| formula | space group | case | expt. | functional | remark | result |
|---|---|---|---|---|---|---|
| Li3Ag2F4 | P3m1, No. 156 | - | - | r2SCAN, quasi-harmonic to first order | - | mean linear thermal expansion coefficient at room temperature from r2SCAN 22.3 ppm/K; r2SCAN Grüneisen parameter γ at room temperature 1.38; αV BT (300 K, r²SCAN) 4.03 MPa/K |
| SrAgTeF | P4/nmm, No. 129 | - | - | harmonic phonons in HSE06 (as a correction to r2SCAN's) | - | HSE06 rms displacement of Te along one axis at 298 K 0.108 Å; centroid of the Te partial vibrational density of states (VDOS) in HSE06 98 cm⁻¹ |
| B2AsP | I-42d | - | - | r²SCAN | - | ρ 4.19 g/cm^3; decomposition energy (negative if stable) 17 meV per atom; cohesive energy 4.95 eV per atom |
| calcite-type aluminium orthoborate | - | - | volume = 7.91 Å³/atom (diffraction) | r²SCAN | - | average volume per atom 7.9 Å3/atom |
| HfTi2B6 | P6/mmm, No. 191 | - | - | r2SCAN+rVV10 | - | shear modulus of elasticity 263 GPa; E 591 GPa |
| LiMgBi | Cmmm, No. 65 | (110) surface plane | - | r²SCAN | perhaps lowered by a distortion | surface energy per unit area 0.31 J/m^2 |
| Rb3Cd7TlIn3Sb13 | R3m, No. 160 | - | - | r2SCAN+rVV10 | - | magnetic moment per atom 0.00 μB/atom |
| indium monobismuthide (InBi) | P4/mmm, No. 123 | (201) surface plane | - | r²SCAN | perhaps lowered by a distortion | surface energy per unit area 0.23 J/m^2 |
| thallium(I) metaborate (TlBO2) | R-3, No. 148 | - | - | r2SCAN+rVV10 | - | ρ 6.56 g/cm^3; decomposition energy (negative if stable) 33 meV per atom; cohesive energy 5.54 eV per atom |
| Tl2HfSi3O9 | P6_3/m, No. 176 | - | - | r²SCAN | - | shear modulus of elasticity 43 GPa; E 108 GPa |
| NbO2I | Ama2, No. 40 | - | - | G0W0 with spin-orbit coupling | - | calculated energy gap 2.19 eV |
| SrCu2O3 | Cmmm, No. 65 | - | - | r2SCAN+U | - | calculated direct gap Eg^dir 1.90 eV; calculated band gap with SOC 1.68 eV |
| Bi2GaO6 | P42/mnm | - | - | r²SCAN | - | ρ 8.33 g/cm^3; decomposition energy (negative if stable) 95 meV per atom; cohesive energy 3.94 eV per atom; DOS at the Fermi level 0.27 per eV per atom |
| Lu3HfN4 | Pm-3m, No. 221 | (100) surface plane | - | PBEsol | - | surface energy per unit area 1.42 J/m^2 |
| SrZnOTe | P3m1 | - | - | r²SCAN | - | average volume per atom 23.4 Å3/atom |
| Mg2Cd8Sb3As17 | C2, No. 5 | (111) surface plane | - | r2SCAN+rVV10 | perhaps lowered by a distortion | surface energy per unit area 0.68 J/m^2 |
| Co3AlO6 | R3, No. 146 | - | - | r²SCAN | - | magnetic moment per atom 0.00 μB/atom |
| Mn2Co4GeSi | Amm2 | - | - | r²SCAN | - | magnetic moment per atom 1.25 μB/atom |
| TiMn2B4 | Immm, No. 71 | - | - | r²SCAN | - | magnetic moment per atom 0.66 μB/atom |
| YAg3OCl4 | P4/nmm, No. 129 | - | - | r²SCAN | - | K0 47 GPa |
| BeGe4O9 | P2_1/m, No. 11 | - | - | r²SCAN | - | K0 222 GPa |
| MgBe2Se3 | Cc, No. 9 | - | - | DD-RSH-CAM with spin-orbit coupling | - | calculated energy gap 3.98 eV |
| Ba2LaGaTe3Se2 | Ima2 | - | - | r²SCAN | - | formation energy from the elements -1.67 eV per atom |
| chalcopyrite BeGeAs2 | - | - | - | Meep, on r2SCAN with the gap of HSE06 | - | wire-grid polarizer extinction ratio at 365 nm 23.6 dB; wire-grid transmission for the passed polarisation at 365 nm 66 % |